HSE run on wurtzite-stannite MgCu2SiS4, tungsten-on-copper substitution (WCu), sublattice concentration 1/8 finished: calculated largest energy gap near the Fermi level = 1.028 eV, calculated energy gap between occupied and unoccupied states = 1.013 eV, net spin magnetisation per cell = 1 μB, maximum atom-resolved spin moment = 0.556 μB [measured: undoped MgCu2SiS4 (orthorhombic, Pmn21): band gap = 3.2 eV]
M06-SX run on ZnTe [P6422], Hg substituting for Zn, 16.7% Hg finished: calculated largest energy gap near the Fermi level = 1.368 eV, calculated energy gap between occupied and unoccupied states = 1.368 eV [measured: undoped ZnTe (F-43m): band gap = 2.39 eV (2 K)]
HISS run on Fr2SiCl6 [Fm-3m], neutral chlorine vacancy (VCl), 36-atom supercell finished: calculated largest energy gap near the Fermi level = 2.912 eV, calculated energy gap between occupied and unoccupied states = 2.124 eV, net spin magnetisation per cell = 1 μB, maximum atom-resolved spin moment = 0.291 μB
HISS+SOC run on Hf2Pt3S7Se3, sheet finished: calculated largest energy gap near the Fermi level = 1.866 eV, calculated energy gap between occupied and unoccupied states = 1.866 eV
HSE run on GaAl5PAs5 [Pmm2] finished: calculated largest energy gap near the Fermi level = 2.031 eV, calculated energy gap between occupied and unoccupied states = 2.031 eV
HSE run on BaSrAg2P2 [P-3m1], germanium-on-phosphorus substitution (GeP), sublattice concentration 1/8 finished: calculated largest energy gap near the Fermi level = 0.327 eV, calculated energy gap between occupied and unoccupied states = 0.000 eV
HSE run on Ga3Al4P7 [R3], neutral Ga vacancy, 28-atom cell finished: calculated largest energy gap near the Fermi level = 1.183 eV, calculated energy gap between occupied and unoccupied states = 0.757 eV, net spin magnetisation per cell = 3 μB, maximum atom-resolved spin moment = 0.401 μB
r2SCAN+rVV10 run on YInO3 [P6_3cm], thallium-on-indium substitution (TlIn), sublattice concentration 1/6 finished: calculated largest energy gap near the Fermi level = 2.307 eV, calculated energy gap between occupied and unoccupied states = 2.307 eV [measured: undoped YInO3 (P63cm): band gap = 3.8 eV (powder, diffuse reflectance edge)]
HSE run on SnGe5Si2 [I-4] (remark: doubtful: differences from other cells or methods may come from unequal k-meshes, smearings or other settings) finished: calculated largest energy gap near the Fermi level = 0.829 eV
HSE run on CdS [P1] finished: calculated largest energy gap near the Fermi level = 2.237 eV, calculated energy gap between occupied and unoccupied states = 2.237 eV [measured: CdS (P63mc): band gap = 2.58 eV (at 1.3 K)]
HSE run on Ga2AlSb3 [Pmm2], magnesium-on-gallium substitution (MgGa) (site 2 of 3), with 12.5% magnesium finished: calculated largest energy gap near the Fermi level = 0.786 eV, calculated energy gap between occupied and unoccupied states = 0.000 eV
LDA run on scheelite ScVO4, bismuth-on-scandium substitution (Bi(Sc)), sublattice concentration 1/8 finished: calculated largest energy gap near the Fermi level = 2.106 eV, calculated energy gap between occupied and unoccupied states = 2.106 eV [measured: undoped ScVO4 (I41/amd): optical gap = 3.49 eV (77 K, lowest band of the luminescence excitation spectrum)]
HSE run on Ge7SSe2Te4 [Cm] finished: calculated largest energy gap near the Fermi level = 0.628 eV, calculated energy gap between occupied and unoccupied states = 0.628 eV
HSE run on MgCd2S2Se [Cm], neutral S interstitial, 36-atom cell finished: calculated largest energy gap near the Fermi level = 2.120 eV, calculated energy gap between occupied and unoccupied states = 2.120 eV
B3LYP run on HgZn7S4Te4 [P3m1] finished: calculated largest energy gap near the Fermi level = 0.588 eV, calculated energy gap between occupied and unoccupied states = 0.588 eV
mTASK run on Rb3MgH5 [I4/mcm], In substituting for Mg, 1 in 4 finished: calculated largest energy gap near the Fermi level = 5.971 eV, calculated energy gap between occupied and unoccupied states = 0.000 eV